Simulation summary

Nb2O5 (010) surface (space group Pmmn, no. 59), 19.3 Å slab by HSE06@PBE => theoretical smallest direct gap 3.930 eV; vs experiment: bulk Nb2O5 (orthorhombic, Pbam): band gap = 3.5 eV
C (space group I41/amd, no. 141), neutral O at an interstitial site, referenced to the elemental phases, 32 atoms per supercell, biaxial ε∥ = -1% in (001) by DFT (r2SCAN) (remark: doubtful: it includes the strain energy of another functional's geometry) => defect formation energy 8.71 eV
khatyrkite (Al2Cu), (100) slab, 8.9 Å slab by PW91 (remark: doubtful: it includes the strain energy of another functional's geometry) => surface energy 1.36 J/m2
ZrTa (space group Cmmm), (010) surface, 14.3 Å film by r2SCAN+D3(BJ)-ATM+SOC => work function 3.94 eV
SnGeO4 (space group Cmmm), (100) surface, 16.3 Å film by DFT (r2SCAN) => ionization energy 8.21 eV
GaAl4Sb5 (space group Imm2), neutral Sb interstitial, 30-atom cell, from the pure elements by DFT (PBEsol) => defect formation energy 2.75 eV
BiSb, (11-20) thin film, ~9 Å thick, outermost Sb replaced by As by DFT (PBE) => ionization energy 4.51 eV
PtBiSb (space group R3) by DFT (PBEsol) => density of states within about 0.4 eV of the Fermi level 0.275 states/eV per atom
GaAlO3 (space group R3, no. 146), substitutional Si on the Al site (site 2 of 2), 1-in-8 replacement by DFT (PBEsol) => substitution energy 3.07 eV
chalcopyrite AgAlS2 (110) surface, 6.0 Å slab by PBEsol+D3(BJ) => ionization energy 6.11 eV
CdMnBr3Cl, sheet by DFT (PBEsol) => net moment 0.83 μB/atom
AgInI4 (space group P2/m, no. 10), nanosheet, 3 layers thick by PBE+D3 => electron affinity 5.06 eV
KSb (010) surface (space group P21/c, no. 14), 17.7 Å slab by DFT (PBE) => work function 3.18 eV
Sr2PdO3, (001) thin film, ~13 Å thick, outermost Sr replaced by Pb by optB88-vdW => work function 3.72 eV
WMoS4 (space group R3m), neutral W vacancy, 24-atom cell, from the pure elements by PBE+D3(BJ) => defect formation energy 6.43 eV
Zr2Ti2CN3 (space group R3m, no. 160), neutral missing N atom (site 2 of 3), simulation box of 32 atoms by DFT (PBEsol) => density of states within about 0.4 eV of the Fermi level 0.347 states/eV per atom
ordered Zr0.5Ti0.5Se2, substitutional Cl on the Se site (next to 2 Ti and 1 Zr) in a sheet, 1-in-24 replacement by DFT (PBEsol) => lattice constant a 3.612 Å, lattice constant b 6.258 Å, height between the outermost atoms 3.196 Å, mean distance from the doped site to its 3 nearest neighbours 2.633 Å, change in area per atom 0.205 %
ZrO2 (space group P42/nmc, no. 137) by r2SCAN+D3(BJ) => volume 11.2 Å³/atom; vs experiment: volume = 11.13 Å³/atom (diffraction)
NaYC2O6 (space group C2, no. 5), substitutional B on the C site, 1-in-6 replacement by DFT-LDA => net spin moment of the cell 1 μB, largest spin moment on one atom 0.417 μB
Ga3PAsSb (space group P3m1, no. 156), substitutional Se on the Sb site, 1-in-4 replacement by DFT (PBEsol) (remark: doubtful) => substitution energy -0.51 eV
SnAs (space group I4/mmm, no. 139) by DFT (PBE) => resistivity times mean free path, ρλ (along c) 9.684 10⁻¹⁶ Ω m²
scheelite HfGeO4 by SevenNet-l3i5+D3(BJ) (machine-learned potential) => volume 10.4 Å³/atom; vs experiment: volume = 10.34 Å³/atom (diffraction)
HfZr4 (space group P-6m2) by DFT (r2SCAN) => energy of formation 0.00 eV/atom
Cs5Sr2Bi2Sb (space group I4mm, no. 107) by PET-OMat-S+D3(BJ) (machine-learned potential) => shear modulus (Hill average) 8.03 GPa, Young's modulus (Hill average) 20.40 GPa, highest zone-centre vibration of the computed cell 116.1 cm⁻¹, energy of mixing from Cs5Sr2Sb3 and Cs5Sr2Bi3 in the I4/mmm structure -4.541 meV/atom, Poisson's ratio (Hill average) 0.270, longitudinal speed of sound in a polycrystal 2.343 km/s
HfTa2Si6 (space group C222, no. 21) by PET-MAD-S 1.6 (machine-learned potential) => lowest optical phonon at the zone centre (negative if imaginary) 111.5 cm⁻¹
ordered Hf0.5Ti0.5Si2 (010) surface (space group Amm2, no. 38), 5.4 Å slab by optB88-vdW => theoretical band gap 0.00 eV
B4As3N (space group P-43m, no. 215) by DFT (PBEsol) => density 5.117 g/cm³, mean distance to the nearest neighbour 1.836 Å, lattice constant a 4.506 Å, mean distance from As to its 4 nearest neighbours 2.044 Å, mean distance from N to its 4 nearest neighbours 1.710 Å
rock-salt YN (space group Fm-3m), (001) surface, 14.6 Å film by HSE06@PBE => theoretical band gap 1.33 eV; vs experiment: bulk YN (Fm-3m): band gap = 1.5 eV
cristobalite-like BPO4, neutral missing B atom, simulation box of 30 atoms by SCAN => theoretical widest gap near the Fermi level 5.813 eV, theoretical gap between filled and empty levels 0.886 eV
YSc2In2N5 (010) surface (space group Imm2, no. 44), 9.2 Å slab by PBEsol0 => theoretical smallest direct gap 2.657 eV
ordered AlAs0.5P0.5 (space group P-4m2, no. 115), neutral Li at an interstitial site, simulation box of 64 atoms by DFT-LDA => largest shift of a host atom 0.077 Å
hcp Cd (0001) surface, 16.9 Å slab by PBEsol+SOC => density of states within about 0.2 eV of the Fermi level 0.239 states/eV per atom